Simulation summary

- Al2Ir2La (space group I4/mmm, no. 139): PBEsol formation energy -0.8 eV/atom
- yttrium orthovanadate (space group I4_1/amd, no. 141): r2SCAN lowest zone-center optical phonon frequency (negative if imaginary) 92.89 cm-1, κl,avg (300 K) 9.330 W/m-K, phonon thermal conductivity perpendicular to the c-axis at 300 K 8.216 W/m-K, κL,c(300 K) 11.56 W/m-K, mean phonon thermal conductivity κph at 300 K, excluding phonon-isotope scattering 9.341 W/m-K [measured: thermal conductivity 9.5 W/(m K) (single crystal, along c, undoped, approximate literature average), thermal conductivity 8.9 W/(m K) (in the basal plane, 295 K, quasi-one-dimensional flash method), thermal conductivity 12.1 W/(m K) (along c, 295 K, quasi-one-dimensional flash method)]
- TaNi5 (space group F-43m), +2.4% uniaxial strain along [111], other dimensions held: r2SCAN (remark: without LO-TO splitting) highest Γ-point phonon frequency 443 cm-1
- Ga2InPd2Sc (space group P-3m1, no. 164): N12 (remark: doubtful: it includes the strain energy of another functional's geometry) formation energy -0.7 eV/atom